{"formula": "Cs2LiInCl6", "sg": "Fm-3m", "xc": "CHGNet 0.3.0 (machine-learned potential)", "volume [Å³/atom]": 28.5, "experiment": "Cs2LiInCl6 (R-3m): volume 28.02 Å³/atom (diffraction)"}